DFT results

r2SCAN+rVV10 run on K2Si2O5 in Fdd2 finished: average volume per atom = 15.8 A^3/atom [experiment: K2Si2O5 (Cc): volume 15.15 Å³/atom (150 K, diffraction)]
r²SCAN run on Sr2C2I in C2/c finished: E_f = -0.72 eV per atom
r²SCAN run on KSnF3 in P-1 finished: D_calc = 3.83 g/cm3, energy relative to the most stable decomposition products = -21 meV/atom, E_coh = 4.06 eV per atom
a learned potential, harmonic, on a structure that the potential relaxed and DFT didn't run on NbFeP in Pnma finished: lowest zone-center optical phonon frequency (MLIP, imaginary shown as negative) = 148 cm^-1, MLIP highest zone-center phonon frequency without the non-analytical correction = 442 cm^-1, lowest vibrational wavenumber among modes that double the unit cell (machine-learned force field, negative when imaginary) = 102 cm^-1, imaginary soft-mode frequency from an ML potential (most negative value, 0 if none) = 0 cm^-1, maximum phonon frequency (machine-learning potential) = 444 cm^-1, average vibrational frequency calculated with a machine-learned force field = 275 cm^-1
r²SCAN run on LiZrIn2 in P4/mmm finished: average volume per atom = 20.1 A^3/atom
r²SCAN run on BaHgSi in P63/mmc finished: spin polarization of the current (negative for minority spin) = 0.0 %
HSE run on Sc2CF2 in P-3m1 finished: calculated energy band gap = 1.85 eV
HSE run on MgTa2O6 in P42/mnm finished: average volume per atom = 11.4 A^3/atom [experiment: volume 11.38 Å³/atom (diffraction)]